[PBEsol+D3(BJ)] AuAlSe₂ (#160): energy of formation = -0.23 eV/atom
[DFT-PBEsol] PtCo₂PdNi₄ (#115): energy of formation = -0.01 eV/atom
[SCAN+rVV10] KReF₆ (#225): energy of formation = -2.49 eV/atom
[DFT-PBEsol] CsKSF₆ (#149): energy of formation = -2.15 eV/atom
[PET-MAD-S 1.6 (machine-learned potential)] BaSrSeTe (#160): energy of formation = -2.25 eV/atom
[DFT (r2SCAN)] MgTiO3 (R32), R32 order with 12% unlike pairs: energy of formation = -3.10 eV/atom; vs lab value: MgTiO3 (R-3): formation enthalpy = -1570 kJ/mol (298 K, Kubaschewski's thermochemical tables)
[WC] Si₃GeC₄ (#8), ordered Cm structure with 42% unlike-atom pairs (remark: doubtful: it includes the strain energy of another functional's geometry): energy of formation = -0.09 eV/atom
[revTPSS] SrHfS₃ (#148): energy of formation = -1.84 eV/atom
[rSCAN] BaScTi₂O₆ (#123) (remark: doubtful: it includes the strain energy of another functional's geometry): energy of formation = -3.26 eV/atom
[rVV10] C₂₄H₁₅F₆O₈NS₈ (#2): energy of formation = -0.31 eV/atom
[DFT (LDA)] ZnGaAlSe₃Te (#1) (remark: doubtful: it includes the strain energy of another functional's geometry): energy of formation = -0.60 eV/atom
[SevenNet-0 (machine-learned potential)] SbAgSe₂ (#166): energy of formation = -0.20 eV/atom; vs lab value: SbAgSe2 (Fm-3m): formation enthalpy = -91 kJ/mol (298 K, EMF)
[DFT-PBEsol] CsKIn₂O₂ (#8): energy of formation = -1.12 eV/atom
[PET-OMat-S (machine-learned potential)] Mn₄SnC₂As (#187) (remark: not the ground state): energy of formation = -0.05 eV/atom
[WC] BaTiSe₃ (#99) (remark: doubtful: it includes the strain energy of another functional's geometry): energy of formation = -1.50 eV/atom
[DFT-PBEsol] Rh₂NiSe₆ (#12): energy of formation = -0.40 eV/atom
[hybrid DFT (HSE06)] RbTlZn₂P₂ (#164) (remark: doubtful: it includes the strain energy of another functional's geometry): energy of formation = -0.28 eV/atom
[DFT (r2SCAN)] CsAgO₂ (#47): energy of formation = -0.71 eV/atom
[PET-OMat-S (machine-learned potential)] YAuSi (P63/mmc): energy of formation = -0.85 eV/atom
[optB86b-vdW] TaCo₄Ge₅ (#123) (remark: doubtful: it includes the strain energy of another functional's geometry): energy of formation = -0.03 eV/atom
[hybrid DFT (HSE06)] Zn₈SSe₂Te₅ (#25): energy of formation = -0.69 eV/atom
[SevenNet-0 (machine-learned potential)] MgGeAl₂In₂O₈ (#8) (remark: doubtful: it relaxed to a cell whose proportions differ from the given one's by over 8%): energy of formation = -2.05 eV/atom
[DFT (r2SCAN)] Rb2TlAuH6 (Fm-3m): energy of formation = -0.06 eV/atom
[DFT (r2SCAN)] Zn₆S₃Se₂Te (#160): energy of formation = -0.82 eV/atom
[DFT (r2SCAN)] ZnPtSn (F-43m): energy of formation = -0.49 eV/atom
[PBEsol+D3(BJ)] NaGaCl₃Br (#1) (remark: doubtful: it includes the strain energy of another functional's geometry): energy of formation = -1.44 eV/atom
[MS2] TiMnPt₂ (#123) (remark: doubtful: it includes the strain energy of another functional's geometry): energy of formation = -0.78 eV/atom
[DFT-PBEsol] KInBa₂Br₆ (#146): energy of formation = -1.89 eV/atom
[r2SCAN+D3(BJ)] TaW₃Se₆Te₂ (#187) (remark: doubtful: it includes the strain energy of another functional's geometry): energy of formation = -0.52 eV/atom
[hybrid DFT (HSE06)] LaZnGa3 (I-4m2) (remark: doubtful: it includes the strain energy of another functional's geometry): energy of formation = -0.59 eV/atom
[optPBE-vdW] Co₈InSiAl₆ (#69) (remark: doubtful: it includes the strain energy of another functional's geometry): energy of formation = -0.42 eV/atom
[SCAN+rVV10] Ca₆In₂O (#225) (remark: doubtful: it includes the strain energy of another functional's geometry): energy of formation = -1.05 eV/atom